Computed values

| crystal | space group | case | experiment | theory | remark | result |
|---|---|---|---|---|---|---|
| WPd₇ | I4/mmm | at 6 GPa | - | TM | - | DOS near EF (about ±0.2 eV) 0.723 states/eV per atom |
| Sn4H6Cl10Si4 | P-1 | - | - | r2SCAN+D3(BJ) | doubtful | hole effective mass (harmonic mean over directions) 1.795 m0 |
| In₆S₄Se₂Te₃ | Cm | - | - | rev-vdW-DF2 | - | mean bond length between the In site and its 6 nearest neighbours 2.873 Å |
| Fe₃Ir | P4/mmm | +3.6% biaxial strain in the (001) plane, other dimensions held | - | PBEsol | - | mean nearest-neighbor separation 2.577 Å; shortest Fe–neighbor distance in the first coordination shell 2.577 Å; maximum first-shell bond length around iron 2.577 Å |
| AuIn₂AsS₂ | I4̄m2 | on the lattice of AgIn2AsS2 | - | LDA | - | calculated band gap 0.0 eV |
| cadmium titanium oxide | Pna2₁ | - | CdTiO3 (Pnma): band gap = 2.8 eV (powder, diffuse reflectance) | HSE06 | - | calculated band gap 4.0 eV |
| cooperite (platinum monosulfide) | - | - | volume = 18.36 Å³/atom (diffraction) | PET-OMAD-S (machine-learned potential) | - | volume 18 Å³ per atom |
| RuRh₂CoAl₄ | R3̄m | - | - | LAK | doubtful: it includes the strain energy of another functional's geometry | E_f -0.9 eV per atom |
| HfFe₄Al | F4̄3m | spins up-up-down-down | - | vdW-DF2 | - | DOS near EF (about ±0.2 eV) 1.603 states/eV per atom; maximum atom-resolved spin moment 0.701 Bohr magnetons; ΔE vs. the FM-start solution 113.2 meV per Fe atom |
| Sc₂AlSi₂ | Immm | - | - | r2SCAN+SOC | - | E_f -0.7 eV per atom |
| zirconium orthogermanate | R3̄m | on the lattice of ZrTiO4 | - | r2SCANh | - | calculated band gap 2.8 eV |
| IrPtNi₂Al₄ | R3̄m | - | - | HSE06 | - | volume 13 Å³ per atom |
| Ti₂W₃Ni | C2 | - | - | r2SCAN | - | a-axis length 5.247 Å; b-axis length 8.017 Å; lattice constant c 5.054 Å; crystal density 12.70 g cm⁻³; mean nearest-neighbor separation 2.613 Å; β (conventional cell) 119.7 ° |
| Ru₄AgPt₃Al₈ | I4/mmm | - | - | HSE06 | - | calculated band gap 0.0 eV |
| WTl₂OF₅ | I4mm | - | - | PET-OMat-S (machine-learned potential) | - | volume 21 Å³ per atom |
| InBi₂ | P6/mmm | -0.8% uniaxial strain along [1-100] | - | r2SCAN | - | a-axis length 5.698 Å; lattice constant c 3.318 Å; crystal density 9.412 g cm⁻³; mean nearest-neighbor separation 3.304 Å; shortest Bi–neighbor distance in the first coordination shell 3.298 Å; maximum first-shell bond length around bismuth 3.712 Å |
| ZrNbCN | Pmma | - | - | r2SCAN | - | a-axis length 5.427 Å; b-axis length 3.132 Å; lattice constant c 5.493 Å; crystal density 7.476 g cm⁻³; mean nearest-neighbor separation 2.250 Å; shortest C–neighbor distance in the first coordination shell 2.251 Å |
| Pb3GeSe4 | R-3m | - | - | LDA | doubtful: it includes the strain energy of another functional's geometry | E_f -0.3 eV per atom |
| In₂AlPAs₂ | Pm | +2% uniaxial strain along [001], other dimensions held | - | PBEsol | doubtful: the gap is so narrow that the bands may be inverted | hole effective mass (harmonic mean over directions) 0.063 m0 |
| MoPtGe | Pnma | - | - | r2SCAN | - | crystal density 13.23 g cm⁻³; mean nearest-neighbor separation 2.471 Å; a-axis length 5.976 Å; b-axis length 4.095 Å; lattice constant c 7.459 Å; mean bond length between the Mo site and its 15 nearest neighbours 2.968 Å |
| selenium(VI) oxide | Cmcm | at 1 GPa | - | r2SCAN | doubtful | hole effective mass (harmonic mean over directions) 3.229 m0 |
| TiSSe | Cm | - | - | r2SCAN+D3(BJ) | - | E_f -1.3 eV per atom |
| SbSc3Se6 | P21/m | - | - | PET-OMat-S+D3(BJ) (machine-learned potential) | - | volume 23 Å³ per atom |
| CrFe₃S₆ | R3̄ | - | - | PBEsol | - | magnetic moment per atom 0.1 Bohr magnetons per atom |